Nb2Ru7Co (P3m1) by HSE06 (remark: doubtful) → average volume per atom 14.1 A^3/atom
Ga6NP5 (P3m1) by PBEsol → average volume per atom 18.6 A^3/atom
Fe3Pd3Mn2 (Pmmm), under biaxial strain of +0.8% in the (001) plane by PBEsol (remark: not the ground state) → average volume per atom 13.3 A^3/atom
TiSiC2 (P63mc), uniaxial strain ε = +0.75% along [11-20] by PBEsol → average volume per atom 11.7 A^3/atom
GeBr4 (I-42m), at a pressure of 3 GPa by r2SCAN+D3(BJ)-ATM → average volume per atom 28.2 A^3/atom; vs measured: GeBr4 (P21/c) at ambient pressure: volume 34.68 Å³/atom (93 K, diffraction)
TiCo6Si5 (Cmmm), at a pressure of 1.5 GPa by PET-OMat-S (machine-learned potential) → average volume per atom 11.1 A^3/atom
Sr2Mn4Si3Ge (Amm2) by r2SCAN (remark: doubtful: the cells may be in different spin or electronic states, so their differences needn't come from the stated change) → average volume per atom 19.9 A^3/atom
ZrPtAl (P-62m) by OFR2 (remark: doubtful: it relaxed to a cell whose proportions differ from the given one's by over 8%) → average volume per atom 17.5 A^3/atom